{"compound": "TaMoCN", "space_group": "P63mc, hexagonal", "system": "P3m1 atomic arrangement with 25% mixed pairs", "method": "DFT-PBEsol", "cell volume per atom [Å³/atom]": 10.5}
{"compound": "WMoO6", "space_group": "R3m", "system": "-1.5% biaxial strain in the (0001) plane", "method": "hybrid DFT (HSE06)", "cell volume per atom [Å³/atom]": 13.8}
{"compound": "beta-indium monoselenide", "system": "biaxially strained by +2% in the (0001) plane", "method": "PBEsol+D3", "theoretical band gap E_g [eV]": 0.00, "measured": "unstrained InSe (P63/mmc): band gap = 1.28 eV"}
{"compound": "CuS2C2O6F6", "space_group": "P-1, triclinic", "system": "-1.5% strain along the [010] axis, no transverse cell relaxation", "method": "PBEsol+DMFT", "theoretical band gap E_g [eV]": 4.95}
{"compound": "Nb2Co2GaAs", "space_group": "I-42d, tetragonal", "method": "DFT (r2SCAN)", "remark": "doubtful", "average electron effective mass [mₑ]": 1.37}
{"compound": "CaSr3Pd", "space_group": "I4mm, tetragonal", "method": "r2SCAN+SOC", "DOS within ~0.2 eV of E_F [states/eV per atom]": 0.730}
{"compound": "BaSb2O6", "space_group": "C2/c", "method": "N12", "remark": "doubtful: it includes the strain energy of another functional's geometry", "formation energy per atom [eV per atom]": -1.92}
{"compound": "CsK2Cr3Te6", "space_group": "C2/m", "system": "spins alternating (001) planes", "method": "DFT (r2SCAN)", "maximum local spin moment [μ_B]": 3.395, "total energy with respect to the ferromagnetically initialized calculation [meV per Cr atom]": -0.55}
{"compound": "hexagonal gadolinium oxide", "system": "biaxially strained by +1% in the (10-10) plane", "method": "hybrid DFT (HSE06)", "maximum local spin moment [μ_B]": 6.844}
{"compound": "C9H5N", "space_group": "P-1", "system": "-1.5% biaxial strain in the (001) plane", "method": "PET-OMAD-S+D3(BJ) (machine-learned potential)", "energy relative to the unstrained structure [meV/atom]": 0.347, "average in-plane stress (tensile positive) [GPa]": -0.314}
{"compound": "Nb4Ag", "space_group": "I4/m, tetragonal", "method": "DFT-PBEsol", "frequency of the lowest Γ-point optical mode (negative values denote imaginary frequencies) [cm-1]": 118.2}
{"compound": "Ba4CaO5", "space_group": "I4/m, tetragonal", "method": "rigid-ion Morse (force field)", "remark": "without LO-TO splitting", "maximum zone-center phonon frequency (no LO-TO splitting) [cm-1]": 413}